Calculated properties

compound, symmetry, theory, volume [Å³/atom], experiment
Cr5B3, "I4/mcm, tetragonal", PET-OMAD-S (machine-learned potential), 8.9, volume = 9.18 Å³/atom (diffraction)